First-principles data

| compound | symmetry | method | result | experiment |
|---|---|---|---|---|
| GeF4 | C2/c | HSE06+D3 | crystallographic density Dx 3.149 g/cm³; average nearest-neighbor distance ⟨dNN⟩ 1.690 Å; β (conventional cell) 117.0 deg; average nearest-neighbor distance at the 4-coordinate Ge site 1.690 Å | GeF4 (I-43m): density = 3.148 g/cm³ (solid) |
| Hf₃Nb₃Ru₄Ir₂ | No. 123 | r2SCAN meta-GGA | crystallographic density Dx 13.46 g/cm³; average nearest-neighbor distance ⟨dNN⟩ 2.774 Å; lattice parameter along the a axis 4.624 Å; c lattice constant 9.247 Å; average nearest-neighbor distance at the 8-coordinate Nb site 2.779 Å | - |
| Lu₃HfZn₂Al₆ | No. 160 | r2SCAN meta-GGA | crystallographic density Dx 7.578 g/cm³; average nearest-neighbor distance ⟨dNN⟩ 2.800 Å; lattice parameter along the a axis 5.395 Å; c lattice constant 25.98 Å; average nearest-neighbor distance at the 16-coordinate Lu site 3.186 Å | - |
| CoCuP | No. 216 | r2SCAN meta-GGA | crystallographic density Dx 6.997 g/cm³; average nearest-neighbor distance ⟨dNN⟩ 2.278 Å; lattice parameter along the a axis 5.262 Å; average nearest-neighbor distance at the 8-coordinate P site 2.278 Å | - |
| Ag₇Cu | No. 47 | r2SCAN meta-GGA | crystallographic density Dx 10.22 g/cm³; average nearest-neighbor distance ⟨dNN⟩ 2.805 Å; lattice parameter along the a axis 2.904 Å; b lattice parameter 5.814 Å; c lattice constant 7.876 Å; shortest Ag nearest-neighbor distance 2.769 Å | - |
| Hf₂ZrWNi₂Si₆ | No. 8 | r2SCAN meta-GGA | crystallographic density Dx 8.277 g/cm³; average nearest-neighbor distance ⟨dNN⟩ 2.494 Å; lattice parameter along the a axis 7.424 Å; b lattice parameter 7.273 Å; c lattice constant 7.068 Å; β (conventional cell) 105.2 deg | - |
| CaAgZnSi₂ | No. 5 | r2SCAN meta-GGA | crystallographic density Dx 4.859 g/cm³; average nearest-neighbor distance ⟨dNN⟩ 2.577 Å; lattice parameter along the a axis 5.940 Å; b lattice parameter 17.77 Å; c lattice constant 6.014 Å; β (conventional cell) 119.5 deg | - |
| Pd2MnGa | Fm-3m | r2SCAN meta-GGA | crystallographic density Dx 9.566 g/cm³; average nearest-neighbor distance ⟨dNN⟩ 2.670 Å; lattice parameter along the a axis 6.165 Å; average nearest-neighbor distance at the 8-coordinate Pd site 2.670 Å | a = 6.164 Å (130 K, powder X-ray diffraction) |
| ZrCo₂NiSi₅ | No. 156 | r2SCAN meta-GGA | crystallographic density Dx 5.401 g/cm³; average nearest-neighbor distance ⟨dNN⟩ 2.310 Å; lattice parameter along the a axis 3.840 Å; c lattice constant 9.828 Å; average nearest-neighbor distance at the 10-coordinate Zr site 2.736 Å | - |
| Ti6C | P-31m | r2SCAN meta-GGA | crystallographic density Dx 4.488 g/cm³; average nearest-neighbor distance ⟨dNN⟩ 2.104 Å; lattice parameter along the a axis 5.148 Å; c lattice constant 4.825 Å; average distance from the Ti site to the atoms in its nearest-neighbour shell 2.104 Å | - |
| LuInCl6 | C2 | HSE06+D3 | crystallographic density Dx 3.597 g/cm³; average nearest-neighbor distance ⟨dNN⟩ 2.540 Å | - |
| IrPtNi₂Si₅ | No. 44 | DFT (PBEsol) | crystallographic density Dx 8.475 g/cm³; average nearest-neighbor distance ⟨dNN⟩ 2.333 Å; lattice parameter along the a axis 3.730 Å; b lattice parameter 3.796 Å; c lattice constant 17.86 Å; average nearest-neighbor distance at the 8-coordinate Ir site 2.528 Å | - |